Computed values

According to r2SCAN, Os₂Si₂Y (space group I4/mmm) has a total magnetic moment per atom of 0.00 μB per atom.
According to DD-r²SCANH with spin-orbit coupling, CsNbO₆W (space group Cc) has a computed VBM–CBM gap of 5.08 eV. When CsNbO6W (alloy, Fd-3m) is measured, the band gap is 3.5 eV (diffuse reflectance).
According to r2SCAN, sodium stannite (Na₂SnO₂) (space group C2/c) has a r2SCAN high-frequency relative permittivity of 4.08.
According to r²SCAN+rVV10, from the optical spectrum, HfHCl (space group R-3m) has an intraband plasma frequency of 3.63 eV.
According to r²SCAN+rVV10 with independent particles and HSE06's gap, where absorption reaches 1 per μm, In₂Sn₁₇ (space group P1) (remark: by direct transitions alone, 0.16 eV above the indirect gap) has an absorption onset (α = 1 μm⁻¹) of 1.09 eV.
According to r²SCAN+rVV10, TlAs4O6(N3) (space group P6/mmm) has an εs of 12.2.
At the r2SCAN level, La₂O₆SnZn (space group R3̄) shows a total magnetic moment per atom of 0.00 μB per atom.
At the r2SCAN level, Na2PdC2 (space group P-3m1) shows a volumetric mass density of 3.27 g/cc, a formation energy with respect to competing phases of 23 meV atom⁻¹ and a cohesive energy per atom of 4.33 eV atom⁻¹.